Formula  Symmetry  Case  Theory  Remark  Result  experiment
BeV2O6 (beryllium vanadium oxide)  C2  point defect Va_O^0 (site 1 of 3), periodic cell with 36 atoms  PBE0  -  calculated widest gap near the Fermi level 3.145 eV; calculated gap between filled and empty levels 3.145 eV; net spin moment of the cell 2 μB  -
antifluorite Mg2Ge  Fm-3m  Rh substituting for Mg, 12.5% Rh  hybrid DFT (HSE06)  -  calculated widest gap near the Fermi level 0.433 eV; calculated gap between filled and empty levels 0.000 eV  undoped Mg2Ge (Fm-3m): band gap 0.57 eV
Rb3RhH6 (rubidium rhodium hydride)  Fm-3m  point defect Ba_Rb (6-fold site), 1 out of 12  hybrid DFT (HSE06)  doubtful: a hybrid seldom loses a moment, so this one has probably kept a false state from its start  calculated widest gap near the Fermi level 3.950 eV; calculated gap between filled and empty levels 0.000 eV; net spin moment of the cell 0.000 μB; largest spin moment on one atom 0.000 μB  -
FrKCl2 (francium potassium chloride)  R-3m  point defect Li_i^0, periodic cell with 28 atoms  hybrid DFT (HSE06)  doubtful: the moment doesn't fit the electron count, so bands are partly filled on this k-mesh  calculated widest gap near the Fermi level 5.069 eV; calculated gap between filled and empty levels 0.000 eV; net spin moment of the cell 0.750 μB; largest spin moment on one atom 0.073 μB  -
GeSi13  P1  point defect Ge_Si^0 (site 4 of 7), periodic cell with 42 atoms  DD-PBE0  -  calculated widest gap near the Fermi level 0.954 eV; calculated gap between filled and empty levels 0.954 eV  -
PtN2  Pa-3  Ta substituting for Pt, 1 in 8  PBE0  doubtful: the run may have ended in a false, metastable or unconverged electronic or spin state  calculated widest gap near the Fermi level 0.704 eV; calculated gap between filled and empty levels 0.000 eV; net spin moment of the cell 0.500 μB; largest spin moment on one atom 0.189 μB  -
Cu2HgIn2S5 (copper mercury indium sulfide)  P1  point defect Al_In (site 1 of 2), 1 out of 8  LC-ωPBE+SOC  -  calculated widest gap near the Fermi level 5.709 eV; calculated gap between filled and empty levels 5.709 eV  -
ZnMoO4 (zinc molybdenum oxide)  P2/c  point defect As_O (2-fold site), 1 out of 16  DFT (PBEsol)  doubtful  calculated widest gap near the Fermi level 0.749 eV  undoped ZnMoO4 (P2/c): band gap 3.17 eV (powder, diffuse reflectance)